formula, symmetry, case, functional, remark, ionization energy [eV], experiment
In2CO, R3m, "(11-20) surface, 3.7 Å film", WC, -, 4.98, -
rhombohedral LaOF, R-3m, "(0001) surface, 6.7 Å film", PBEsol, -, 5.62, -
WMoSe4, Pm, "sheet, 2 layers", r2SCAN+rVV10, doubtful, 5.24, -
(11-20)-oriented Al2CS surface, "R3m, no. 160", 5.2 Å film, PBE, -, 4.42, -
ScAlO3, C2/m, "(001) surface, 12.8 Å film", LDA, -, 6.46, -
(100)-oriented GeSc2Se2Te2 surface, "Imm2, no. 44", 8.4 Å film, optB88-vdW, -, 4.52, -
(11-20)-oriented Ga2NP surface, "P3m1, no. 156", 3.6 Å film, PBE, -, 5.43, -
2H beta-gallium selenide, -, "freestanding sheet, 2 layers", PBEsol+D3, -, 5.38, GaSe (P-6m2): ionisation energy 5.4 eV (ultraviolet photoemission in ultrahigh vacuum)